Calculated properties

rhombohedral Y2CTe (R-3m, #166)
functional: DFT (r2SCAN)
E_form: -1.09 eV atom⁻¹

monoclinic GaBeCuSe3 (Cm, #8)
functional: DFT (r2SCAN)
volume: 20.2 Å3/atom

LaAgCdAs2 (P3m1)
functional: DFT (r2SCAN)
calculated density: 6.95 g/cm^3
signed distance to the hull of all other phases (positive above): -16 meV atom⁻¹
E_coh: 3.56 eV atom⁻¹

cubic Ir2Zr4N (Fd-3m, #227), (331) facet
functional: DFT (r2SCAN)
surface energy per unit area: 2.16 J m-2

monoclinic Nb24Cu5S40 (Cm, #8)
functional: DFT (r2SCAN)
calculated density: 5.05 g/cm^3
signed distance to the hull of all other phases (positive above): 60 meV atom⁻¹
E_coh: 5.41 eV atom⁻¹
density of states at the Fermi level: 0.24 per eV per atom

SrAl2O4 (Fd-3m)
functional: hybrid DFT (HSE06)
volume: 11.5 Å3/atom
experimental value: SrAl2O4 (P21): volume = 13.71 Å³/atom (diffraction)

BaY2O4 (Pnma)
functional: DFT (r2SCAN)
calculated density: 5.77 g/cm^3
signed distance to the hull of all other phases (positive above): -29 meV atom⁻¹
E_coh: 6.67 eV atom⁻¹

rhombohedral In4CdAs4S (R3m, #160)
functional: DFT (r2SCAN)
ion-clamped dielectric constant (r²SCAN): 11.71

orthorhombic Lu3Si4 (Cmcm, #63)
functional: r²SCAN+rVV10
E_form: -0.74 eV atom⁻¹

hexagonal MoZnN2 (P63mc, #186), (10-10) facet
functional: r²SCAN+rVV10
work function Φ: 4.92 eV

tetragonal Ti4ON4 (I4/m, #87)
functional: r²SCAN+rVV10
elastic shear modulus: 174 GPa
Young's modulus: 425 GPa

Na4TeO5 (P-1)
functional: a fit to the RPA's screening (on r²SCAN's bands)
inverse screening radius: 1.35 Å⁻¹

rhombohedral Sc16O15 (R-3m, #166)
functional: r²SCAN+rVV10
elastic shear modulus: 102 GPa
Young's modulus: 258 GPa

orthorhombic NiYSi3 (Cmmm, #65)
functional: DFT (r2SCAN)
calculated energy gap: 0.00 eV
experimental value: band gap = 0 eV (a metal, no gap)

trigonal Hf6C2N3 (P-31m, #162), dilute solid solution of tin
functional: DFT (r2SCAN)
solution energy of Sn relative to its pure element: 4.65 eV
enthalpy of solution of Sn at saturation: 5.68 eV
Sn-induced volume change per dopant atom: 23.2 Å3

Mg3Al2Ge3O12 (Ia-3d)
functional: r²SCAN+U, scaled to measurement
Eem(Mn²⁺) from r²SCAN+U: 2.18 eV